{"compound": "K3PoS2", "space_group": "P-62m", "method": "r2SCAN+rVV10", "total magnetic moment per atom [μ_B/atom]": 0.02}
{"compound": "MgPd2Cu", "space_group": "P4/mmm", "method": "r2SCAN", "compression modulus [GPa]": 136}
{"compound": "LaCo2As2", "space_group": "I4/mmm", "method": "r2SCAN", "total magnetic moment per atom [μ_B/atom]": 0.41, "measured": "saturation moment per atom = 0.2 μB (single crystal, 2 K, magnetization against field)"}
{"compound": "MnFeGe", "space_group": "P-3m1, No. 164", "method": "r2SCAN + SOC", "magnetization due to electron spin [T]": 0.50}
{"compound": "KEuCr2O8", "space_group": "C2/m", "method": "r2SCAN", "energy above the convex hull [meV/atom]": 1, "crystal binding energy relative to isolated atoms [eV per atom]": 4.97, "ρ_calc [g cm⁻³]": 3.35}
{"compound": "FeRu2Ir9", "space_group": "P4/mmm, No. 123", "method": "r2SCAN", "largest sphere-integrated spin magnetisation [μB]": 3.26}
{"compound": "Pu3SnH", "space_group": "Pm-3m, No. 221", "method": "r2SCAN", "imaginary part of the interband dielectric function at 3 eV": 13, "imaginary part of the interband dielectric function at 5 eV": 8.1}
{"compound": "K2PbVCl8", "space_group": "P2/m, No. 10", "method": "HSE06", "calculated smallest valence-to-conduction band separation at the same k-point [eV]": 1.36, "calculated band gap with SOC [eV]": 1.25}
{"compound": "V5Cr5P6", "space_group": "Amm2", "method": "r2SCAN", "ρλ figure of merit along the worst transport axis [×10⁻¹⁶ Ω m²]": 26.4, "transport spin polarisation [%]": -32}
{"compound": "MnAg4Au4", "space_group": "I4/mmm, No. 139", "method": "r2SCAN", "Mn–Au nearest-neighbor distance [angstrom]": 2.82, "shortest Ag–Ag distance [angstrom]": 2.84}
{"compound": "CaCd3O4", "space_group": "Pm-3m, No. 221", "method": "r2SCAN", "energy separation ΔE to the next valence band [eV]": 0.00}
{"compound": "C34H28N4", "space_group": "C2/m, No. 12", "method": "r2SCAN+rVV10", "mean C Bader volume [Å^3]": 9.7, "mean H Bader volume [Å^3]": 6.9, "mean N Bader volume [Å^3]": 22.1}
{"compound": "PuSi2", "space_group": "P6/mmm", "method": "r2SCAN", "G-modulus [GPa]": 66.2, "tensile modulus [GPa]": 163, "lateral contraction ratio ν": 0.23, "ρ_calc [g cm⁻³]": 8.85, "K [GPa]": 98.2, "universal elastic anisotropy (A_U)": 0.51, "measured": "density = 9.18 g/cm³ (β, hexagonal, theoretical density)"}
{"compound": "C12H16Cl5N2Sb", "space_group": "P-1", "method": "r2SCAN+rVV10", "n(Sb 5p) per atom summed over filled states": 1.6, "antimony 5p band centre (filled states only, valence band top at zero) [eV]": -3.80, "n(C 2p) per atom summed over filled states": 2.7, "carbon 2p band centre (filled states only, valence band top at zero) [eV]": -5.49, "n(Cl 3p) per atom summed over filled states": 5.5, "chlorine 3p band centre (filled states only, valence band top at zero) [eV]": -2.13}
{"compound": "potassium cobalt formate", "space_group": "P6322, No. 182", "method": "r2SCAN+U", "ρ_calc [g cm⁻³]": 2.13}
{"compound": "ZnPbP14", "space_group": "Pnma, No. 62", "method": "r2SCAN", "compression modulus [GPa]": 30}
{"compound": "K3Np3SnS8", "space_group": "R-3m, No. 166", "method": "r2SCAN+rVV10", "Np magnetic moment [μB]": 3.49}
{"compound": "Sr2Pd6Sn", "space_group": "C2/m, No. 12", "method": "HSE06", "calculated E_gap [eV]": 0.00}
{"compound": "CsNbV2O8", "space_group": "P21/m, No. 11", "method": "r2SCAN shifted to the HSE06 gap", "n(0)": 2.01, "high-frequency dielectric constant ε_∞": 4.03, "index of refraction at 589 nm": 2.08, "zero-frequency electronic birefringence Δn(0)": 0.052, "589 nm birefringence": 0.054, "constringence": 18}
{"compound": "BiPCl", "space_group": "C2/m, No. 12", "method": "HSE06", "calculated E_gap [eV]": 1.04}
{"compound": "Rb2KSbBr6", "space_group": "P21/c, No. 14", "method": "r2SCAN+rVV10", "average volume per atom [Å3/atom]": 36.5}
{"compound": "Y4MgRh5", "space_group": "P4/mmm, No. 123", "method": "r2SCAN", "formation energy from the elements [eV per atom]": -0.80}
{"compound": "Ag2Cr2SnS6", "space_group": "C2/m", "method": "r2SCAN shifted to the HSE06 gap", "n(0)": 2.63, "high-frequency dielectric constant ε_∞": 6.94, "index of refraction at 589 nm": 2.91, "zero-frequency electronic birefringence Δn(0)": 0.082, "589 nm birefringence": 0.191, "direct absorption onset at α = 1 μm⁻¹ [eV]": 2.71}
{"compound": "SrPt3Ag2", "space_group": "P6/mmm, No. 191", "method": "r2SCAN", "imaginary part of the interband dielectric function at 0.5 eV": 19, "imaginary part of the interband dielectric function at 0.75 eV": 17, "imaginary part of the interband dielectric function at 1 eV": 22, "imaginary part of the interband dielectric function at 1.25 eV": 33, "imaginary part of the interband dielectric function at 1.5 eV": 28, "imaginary part of the interband dielectric function at 2 eV": 25}